First-principles data

Within PET-OMat-S (machine-learned potential), ordered Ta0.25Nb0.75 (space group Fm-3m, cubic) is found to have a bulk modulus of 172 GPa.
Within MACE-MPA-0 (machine-learned potential), PbSrSn2O6 (space group P4/mmm) is found to have a bulk modulus of 141 GPa.
As measured, SrTiO3 (Pm-3m) has a bulk modulus of 179 GPa. cubic strontium titanate was studied in PW91, where its bulk modulus equals 173 GPa.
SnGe2O6 (space group C222, orthorhombic) (in the Ti2SnO6 lattice) was studied in PBEsol, where its bulk modulus equals 56 GPa.
In the lab, LaAgSb2 (P4/nmm) shows a bulk modulus of 74 GPa (powder, synchrotron XRD in a diamond anvil cell). Within PET-OMat-S (machine-learned potential), LaAgSb2 (space group P4/nmm, tetragonal) is found to have a bulk modulus of 58 GPa.
HfMoN2 (space group P-6m2, hexagonal) was studied in PET-OMAD-S (machine-learned potential), where its bulk modulus equals 240 GPa.
In experiments on SnS (gamma), the bulk modulus is 86 GPa. Within RPBE, NaCl-type tin monosulfide is found to have a bulk modulus of 49 GPa.
GaAlBAs3 (space group P3m1) was studied in r²SCAN, where its bulk modulus equals 85 GPa.
In2BAsSb2 (space group P3m1, trigonal) was studied in PBE, where its bulk modulus equals 49 GPa.
Within PBE+D3(BJ), ordered Hf0.5Ti0.5S2 (space group P-3m1, trigonal) is found to have a bulk modulus of 43 GPa.
When KNbO3 (orthorhombic, Amm2) is measured, the bulk modulus is 143 GPa (300 K, isothermal, Murnaghan fit up to 12 GPa, X-ray diffraction under pressure). Within r²SCAN, rhombohedral KNbO3 (space group R3m) is found to have a bulk modulus of 126 GPa.
Within PBEsol, ordered Cd0.5Hg0.5S (space group P-4m2, tetragonal) is found to have a bulk modulus of 61 GPa.
ordered Ge2.5Si0.5N4 (space group I-4, tetragonal) was studied in PBEsol, where its bulk modulus equals 203 GPa.
Within MACE-MPA-0 (machine-learned potential), SnN (space group Fm-3m, cubic) is found to have a bulk modulus of 155 GPa.
NbMoW2S4Se4 (space group P-6m2) was studied in GFN1-xTB (tight binding), where its bulk modulus equals 57 GPa.
Within SevenNet-0 (machine-learned potential), ScYAl2O6 (space group R3, rhombohedral) is found to have a bulk modulus of 173 GPa.
SnZrO3 (space group Pm-3m, cubic) (in the PbZrO3 lattice) was studied in PBE, where its bulk modulus equals 149 GPa.
CaSnO2S (space group P4/mmm, tetragonal) (in the CaTiO2S lattice) was studied in PBE, where its bulk modulus equals 173 GPa.
Within MACE-MPA-0 (machine-learned potential), Ag5BiS4Cl2 (space group Amm2) is found to have a bulk modulus of 33 GPa.
Within PBE, PbGe (space group F-43m, cubic) (in the PbSn lattice) is found to have a bulk modulus of 13 GPa.
When Fe (Im-3m) is measured, the bulk modulus is 164.4 GPa (body-centered cubic, 300 K, energy-dispersive X-ray diffraction). Within MEAM (force field), iron (space group Im-3m, cubic) (bcc starting configuration) is found to have a bulk modulus of 173 GPa.
Within LDA, TlInN2 (space group Cm, monoclinic) is found to have a bulk modulus of 127 GPa.
Ba2SnPbO6 (space group P4/mmm, tetragonal) was studied in PBE+D3, where its bulk modulus equals 122 GPa.
When HfO2 (PbCl2 type, Pnma) is measured, the bulk modulus is 340 GPa. rutile hafnium oxide was studied in PET-MAD-S 1.6 (machine-learned potential), where its bulk modulus equals 223 GPa.
Within PBE+D3(BJ), ordered MoS1.5Te0.5 (space group Pmn21, orthorhombic) is found to have a bulk modulus of 57 GPa.
NiAgCu2 (space group P2/m) was studied in EAM (force field), where its bulk modulus equals 114 GPa.
Within SevenNet-l3i5 (machine-learned potential), MnFeNi2 (space group Pmmm, orthorhombic) is found to have a bulk modulus of 141 GPa.
Experiment gives PbS (Fm-3m) a bulk modulus of 62.8 GPa (rocksalt (B1)). Within PBEsol, galena (lead sulfide) is found to have a bulk modulus of 60 GPa.
In experiments on S (orthorhombic, Fddd), the bulk modulus is 7.7 GPa. Within PET-MAD-S 1.6 (machine-learned potential), sulfur (space group Pm-3m, cubic) is found to have a bulk modulus of 81 GPa.
Within PET-OMat-S (machine-learned potential), Li4PCl (space group R-3m, rhombohedral) is found to have a bulk modulus of 23 GPa.
In2AlAs2Sb (space group Imm2, orthorhombic) was studied in PET-OMAD-S (machine-learned potential), where its bulk modulus equals 53 GPa.
Within SevenNet-0 (machine-learned potential), InLiO (space group P4/mmm, tetragonal) is found to have a bulk modulus of 61 GPa.